Calculated properties

wollastonite (CaSiO3) [P-1, No. 2] by DFT-r2SCAN => volume 13.2 Å³ per atom; vs lab value: volume 13.23 Å³/atom (diffraction)